r2SCAN gives TcMnAs (space group #40) a largest site-resolved magnetic moment of 3.86 Bohr magnetons, a magnetization of 1.01 T, a spin polarization ratio at the Fermi energy (absolute value) of 70 % and an energy gain of the FM state over the most stable alternative spin configuration of 26.5 meV per magnetic atom.
r2SCAN gives Ba6Ni5O15 (space group #155) a theoretical band-gap energy of 0.78 eV.
r2SCAN+U predicts that CoCl2 (space group #227) has a formation enthalpy of -1.06 eV atom⁻¹. As measured, CoCl2 (CdCl2 type, R-3m) has a formation enthalpy of -313 kJ/mol.
r2SCAN predicts that Na4HgAs2 (space group R-3m) has a high-frequency dielectric constant ε∞ (r2SCAN) of 5.84.
the learned potential PET-MAD (on structures that it relaxed and DFT didn't) predicts that WMoC2 (space group P-6m2) (ion: C, by: vacancy) has a vacancy-mediated C migration barrier (MLIP) of 2.68 eV and a 3D percolation barrier for carbon vacancy hopping, computed with a machine-learning force field (MLFF) of 4.51 eV.
r2SCAN+U predicts that MnI2 (space group I-42d) has a net magnetization of 0.00 μB per atom.
r2SCAN predicts that CaCu3O4 (space group #123) has a crystal density of 5.11 g/cc, an E_coh of 4.47 eV atom⁻¹ and an electronic DOS g(EF) of 0.051 per eV per atom.
r2SCAN+rVV10 predicts that TlSmTe2 (space group #166) has a formation enthalpy of -1.25 eV atom⁻¹.
r2SCAN predicts that CaV2O5 (space group C2/c) has a volume of 12.2 A^3/atom.
r2SCAN gives ZnCo4O5 (space group #82) a volume of 11.6 A^3/atom.
r2SCAN+rVV10 predicts that Rb2PtF6 (space group P-3m1) has a crystal density of 5.66 g/cc, a ΔE vs. competing phases of -79 meV atom⁻¹ and an E_coh of 3.88 eV atom⁻¹.
r2SCAN+rVV10 gives TlAuSe (space group #194) a bulk modulus B0 of 49 GPa.
r2SCAN+rVV10 gives CuFeCl6 (space group #13) a volume of 23.0 A^3/atom.
HSE06 gives double perovskite LiBa2ReO6 a theoretical min. direct gap of 3.30 eV.
r2SCAN predicts that Ti2TcSn (space group #123) has a volume of 16.7 A^3/atom.
PBEsol+DMFT at 600 K, paramagnetic predicts that Cu6CdO8 (space group Fm-3m) (double counting: following, kelvin: 600) has a DMFT spectral gap in the paramagnetic state of 0.0 eV, a DMFT mass renormalization of 2.5, a Sommerfeld constant per formula unit calculated within DMFT of 42.3 mJ/(mol K²), a largest long-time local moment (z component, paramagnetic DMFT) of 0.4 Bohr magnetons and a largest instantaneous local magnetic moment along one axis from DMFT of 0.87 Bohr magnetons.
r2SCAN+U predicts that KSrCo2O4 (space group I-4) has a net magnetization of 0.12 μB per atom.
r2SCAN gives U2Hf6N7 (space group Fm-3m) a net magnetization of 0.00 μB per atom.
PBE predicts that SnSe2 (space group #140) has a volume of 26.3 A^3/atom. As measured, SnSe2 (P-3m1) has a volume of 25.74 Å³/atom (diffraction).
r2SCAN gives 3R-ZrCl2 (space group R3m) a crystal density of 3.98 g/cc, a ΔE vs. competing phases of -80 meV atom⁻¹ and an E_coh of 4.72 eV atom⁻¹.
r2SCAN+rVV10 predicts that B2SeS2 (space group #11) has a crystal density of 2.46 g/cc and an E_coh of 4.64 eV atom⁻¹.
rev-vdW-DF2 gives Ti2ZnH2 (space group #139) a crystal density of 5.22 g/cc, a ΔE vs. competing phases of 27 meV atom⁻¹ and an electronic DOS g(EF) of 0.66 per eV per atom.
DD-r2SCANH with spin-orbit coupling predicts that NaLu2TaO4F4 (space group I-42m) has a DD-r2SCANH minimum direct gap minus fundamental gap of 0.00 eV.
r2SCAN gives Sc6Be16Ge7 (space group #225) a volume of 12.7 A^3/atom.